DFT results

As measured, Ba (Im-3m) has a shear modulus of 4.91 GPa, a Young's modulus of 13 GPa (bcc), a Poisson's ratio of 0.28 (A2, 298 K), a C11 of 12.6 GPa (single crystal) and a C12 of 8 GPa (single crystal). When bcc Ba is calculated with vdW-DF-cx, the isotropic shear modulus is 6.30 GPa, the isotropic Young's modulus is 15.4 GPa, the isotropic Poisson's ratio is 0.223, the elastic constant C11 is 12.7 GPa, the elastic constant C12 is 7.5 GPa and the elastic constant C13 is 7.5 GPa. We ran LDA on Mn2Al3Si3O11(OH)3 (P21/m) and found that its lattice constant a is 8.539 Å, its lattice constant b is 5.686 Å, its lattice constant c is 9.507 Å and its cell angle β is 109.13 degrees. When V6O13 (C2/m) is calculated with HSEsol, the spin moment of V is 0.79 μB and the spin moment of O is 0.21 μB. We ran vdW-DF-cx on Si2ON2 (Cmc21) and found that its elastic constant C33 is 306 GPa, its elastic constant C44 is 132 GPa and its elastic constant C66 is 71.1 GPa. In experiments on CsYZnSe3 (Cmcm), the volume is 29.82 Å³/atom (153 K, diffraction). We ran HSE06 on CsYZnSe3 (Cmcm) and found that its volume is 31 Å³/atom. Experiment gives Na2Se (Fm-3m) a = 6.823 Å (antifluorite). We ran vdW-DF3-opt2 on antifluorite Na2Se (Fm-3m) and found that its lattice constant a is 6.778 Å. As measured, KAg2PS4 (I-42m) has a = 6.598, c = 8.155 Å (single crystal, 293 K, single-crystal X-ray diffraction). We ran HSE06 on KAg2PS4 (I-42m) and found that its lattice constant a is 6.618 Å and its lattice constant c is 8.474 Å. When rock-salt LaS (Fm-3m) is calculated with optB88-vdW (remark: without LO-TO splitting), the highest zone-center phonon frequency is 259 cm-1.